| formula | symmetry | theory | remark | theoretical energy band gap [eV] | observed |
|---|---|---|---|---|---|
| tetragonal Hf1 O8 Po1 Si2 | I4̄ | HSE | - | 5.62 | - |
| orthorhombic Bi1 F8 Tl1 | Cmmm | HSE | - | 3.60 | - |
| monoclinic P2 Pd1 Ru1 Zr2 | P2₁/m | r²SCAN | - | 0.00 | - |
| orthorhombic Ce2 Ni7 P1 Rh1 | Amm2 | r²SCAN | - | 0.00 | - |
| orthorhombic B4 Os3 W1 | Fmm2 | r²SCAN | - | 0.00 | - |
| trigonal Ac2 S2 Te1 | P3̄m1 | HSE | - | 3.10 | - |
| matlockite-type BaBrF | - | HSE | - | 6.07 | band gap 8.3 eV (excitation spectrum threshold) |
| rhombohedral Cd1 O1 S25 Zn25 | R3 | HSE | - | 2.95 | - |
| orthorhombic Cl1 Pb1 Rb1 Sn1 Te2 | Pmn2₁ | HSE | - | 1.03 | - |
| rhombohedral Bi3 Lu1 O6 | R3̄ | HSE | - | 3.45 | - |
| orthorhombic Mn1 N3 Th2 | Immm | r²SCAN | - | 0.00 | - |
| monoclinic Hg1 O7 U2 | C2/m | HSE | - | 3.01 | - |
| tetragonal Na2 O4 Rb1 V1 | I4̄2m | HSE | - | 5.49 | - |
| trigonal Ge1 O6 Rb2 Te1 | P3̄1c | r²SCAN | - | 3.48 | - |
| AgBiP2S6 | P-1 | HSE06+D3 | - | 1.97 | band gap 1.7 eV (powder, 295 K, diffuse reflectance) |
| NaLiMoO4 | P4122 | GW (G0W0 from r2SCAN) | - | 7.06 | - |
| hcp Al | P63/mmc | r²SCAN | - | 0.00 | Al (Fm-3m): band gap 0 eV (a metal, no gap) |
| rhombohedral Ga1 S1 | R3̄m | HSE06+D3 | - | 2.24 | Ga1 S1 (3-layer polytype, R-3m): band gap 2.55 eV (film, room-temperature photoluminescence) |
| double perovskite Ba₂ScTaO₆ | - | HSE | - | 4.68 | band gap 4.66 eV (powder, diffuse reflectance) |
| orthorhombic Na2 S2 Zn1 | Ibam | HSE | - | 3.66 | - |
| cubic O6 Si1 Sr2 Ti1 | Fm3̄m | r2SCAN+rVV10 | - | 2.80 | - |
| orthorhombic K2 Pt1 S2 | Immm | HSE | - | 2.38 | - |
| In(SeO4)(OH) | Cc | r²SCAN | - | 3.45 | - |
| rhombohedral Cl2 Ge1 Y2 | R3̄m | HSE | - | 0.49 | - |
| orthorhombic Al1 Cs1 S4 Zn2 | Ima2 | HSE | - | 4.50 | - |
| trigonal C1 Nb2 Se2 | P3m1 | r2SCAN+rVV10 | - | 0.00 | - |
| monoclinic Nb1 O5 V1 | Cm | HSE | - | 3.23 | - |
| Ba4SbI5 | Immm | r2SCAN+rVV10 | - | 1.57 | - |
| orthorhombic Lu1 O6 Sb1 Sn1 | Pna2₁ | HSE | - | 4.14 | - |
| vacancy-ordered double perovskite Rb₂TiI₆ | - | r2SCAN+rVV10 | - | 0.95 | - |
| trigonal Lu1 Mo2 O8 Rb1 | P3̄m1 | HSE | - | 5.56 | - |
| RbPmF4 | P4/mmm | HSE | 4f levels left out | 8.41 | - |